DFT results

With r²SCAN+rVV10, we obtain for tetragonal Cr2Sn (space group P4/nmm, tetragonal) a mean atomic volume of 17.5 Å³/atom. Calculations on tetragonal CaCl2F8 (space group P4/mcc, tetragonal) with r²SCAN+rVV10 yield an elastic shear modulus of 18 GPa and a Young's modulus of 42 GPa. Calculations on rhombohedral Cu2OsTaO6 (space group R-3, rhombohedral) with r²SCAN+U yield a bulk modulus of 234 GPa. Calculations on cubic FeSc3O6 (space group Ia-3, cubic) with HSE06 yield a calculated smallest direct gap of 3.86 eV and a ρ of 4.14 g/cm3. Calculations on rhombohedral Ag6SnF12 (space group R-3, rhombohedral) with r²SCAN (remark: the magnetic order is undecided) yield a net magnetic moment μ of 0.11 Bohr magnetons per atom. With r²SCAN+rVV10, we obtain for rhombohedral CaNbSe3 (space group R-3, rhombohedral) a mean atomic volume of 25.8 Å³/atom. Calculations on ZnSnSe2 (space group P21/m) with r²SCAN+rVV10 yield a ρ of 5.69 g/cm3, a decomposition energy ΔEd (compound minus competing phases) of 24 meV per atom and an atomisation energy per atom of 3.27 eV atom⁻¹. Calculations on orthorhombic Y2Cu5Bi (space group Pmm2, orthorhombic) with r²SCAN yield a mean atomic volume of 18.8 Å³/atom. Calculations on ScGaTe2Se (space group Cmc21) with r²SCAN+rVV10 yield an enthalpy of formation of -1.05 eV atom⁻¹. With r²SCAN+rVV10, we obtain for monoclinic Mg3VN2Se2 (space group Pc, monoclinic) a net magnetic moment μ of 0.00 Bohr magnetons per atom. With r²SCAN+U, we obtain for tetragonal Mn2MoO5 (space group I4_1/amd, tetragonal) an elastic shear modulus of 33 GPa and a Young's modulus of 89 GPa. With r²SCAN, we obtain for orthorhombic YMgIr2Zn2 (space group Imm2, orthorhombic) a ρ of 10.37 g/cm3, a decomposition energy ΔEd (compound minus competing phases) of 4 meV per atom, an atomisation energy per atom of 4.43 eV atom⁻¹ and a density of states at the Fermi level of 0.50 per eV per atom. With r²SCAN+U, we obtain for orthorhombic NiSiO4 (space group Cmcm, orthorhombic) a ρ of 4.25 g/cm3, a decomposition energy ΔEd (compound minus competing phases) of 333 meV per atom and a density of states at the Fermi level of 0.32 per eV per atom. With r²SCAN, we obtain for RbPO3 (space group Cmcm) an enthalpy of formation of -2.26 eV atom⁻¹. In experiments on RbPO3 (P21/c), the formation enthalpy is -1237 kJ/mol, or -2.565 eV/atom (298.15 K, National Bureau of Standards evaluation of decomposition pressures). With r²SCAN, we obtain for tetragonal TlTi2O2 (space group I4/mmm, tetragonal) a maximum on-site magnetic moment of 0.47 Bohr magnetons, a magnetisation μ0M of 0.00 T, an abs(P(EF)) of 0.00 % and a FM stabilisation energy against the most favourable competing order of -10.2 meV per magnetic atom. With r²SCAN, we obtain for orthorhombic Nb2Rh2B3 (space group Pnma, orthorhombic) a calculated band gap of 0.00 eV. With r²SCAN+U, we obtain for triclinic Mg6Mo2O9 (space group P-1, triclinic) a bulk modulus of 166 GPa. Calculations on tetragonal MgGa2SiAs4 (space group I-42m, tetragonal) (light: sun, lifetime: 1, gap: HSE06, bands: semilocal) with a photovoltaic cell's simulation (drift-diffusion, with HSE06's gap and AMSET on r²SCAN's bands) yield a η_cell under solar irradiation of 17.9 %, an open-circuit photovoltage under sunlight of 0.89 V, a short-circuit current per unit incident power under solar illumination of 251 mA/W and a J–V curve fill factor under solar irradiation of 80 %. Calculations on orthorhombic Ti3VN4 (space group Cmmm, orthorhombic) with r²SCAN yield a maximum on-site magnetic moment of 1.44 Bohr magnetons, a magnetisation μ0M of 0.00 T, an abs(P(EF)) of 0.00 % and a FM stabilisation energy against the most favourable competing order of -79 meV per magnetic atom. With r²SCAN+rVV10, we obtain for AlNbMoO7 (space group P21212) a net magnetic moment μ of 0.00 Bohr magnetons per atom. With r²SCAN+U, we obtain for TlFeO(CO3) (space group P21/c) a maximum on-site magnetic moment of 3.74 Bohr magnetons, a magnetisation μ0M of 0.00 T and a FM stabilisation energy against the most favourable competing order of -234 meV per magnetic atom. With r²SCAN+rVV10, we obtain for tetragonal AgSn2Bi3 (space group P4/mmm, tetragonal) a mean atomic volume of 30.0 Å³/atom. With PET-OMat, harmonic, on a structure that the potential relaxed and DFT didn't, we obtain for monoclinic Sc6Ge (space group C2/m, monoclinic) a MLIP-predicted lowest ω_opt(Γ) (< 0 if imaginary) of 59 cm⁻¹, a highest Γ-point phonon frequency without LO-TO splitting (machine-learning potential) of 238 cm⁻¹, a MLIP-predicted frequency of the softest cell-doubling mode (negative for an unstable mode) of 32 cm⁻¹, a MLIP minimum phonon frequency ω_min (negative if imaginary, otherwise 0) of 0 cm⁻¹, a phonon ω_max (MLIP) of 238 cm⁻¹ and an average phonon frequency from a machine-learning interatomic potential of 157 cm⁻¹. With r²SCAN, we obtain for orthorhombic ThFe (space group Cmcm, orthorhombic) a mean atomic volume of 22.8 Å³/atom. Calculations on orthorhombic Mn3Co2Ga (space group Cmmm, orthorhombic) with r²SCAN yield an elastic shear modulus of 85 GPa and a Young's modulus of 207 GPa. Calculations on monoclinic Mn5Al2Si3 (space group P2_1, monoclinic) with r²SCAN yield a net magnetic moment μ of 1.22 Bohr magnetons per atom. Calculations on tetragonal Sr2ScCrAsO3 (space group P4/nmm, tetragonal) with r²SCAN yield a bulk modulus of 89 GPa. Calculations on ZnMn3Te4 (space group P4/nmm) with HSE06 yield a calculated band gap of 1.45 eV. With r²SCAN, we obtain for monoclinic NaBaAlO3 (space group C2/c, monoclinic) a bulk modulus of 98 GPa. Calculations on monoclinic Y2Fe2CoIr (space group C2/m, monoclinic) with r²SCAN yield an enthalpy of formation of -0.35 eV atom⁻¹. With r²SCAN+U, we obtain for monoclinic GaVO3 (space group C2/m, monoclinic) (remark: the magnetic order is undecided) a maximum on-site magnetic moment of 1.49 Bohr magnetons, a magnetisation μ0M of 0.00 T and a FM stabilisation energy against the most favourable competing order of -67.6 meV per magnetic atom. Calculations on MnVO3-I with r²SCAN+U yield a mean atomic volume of 10.6 Å³/atom.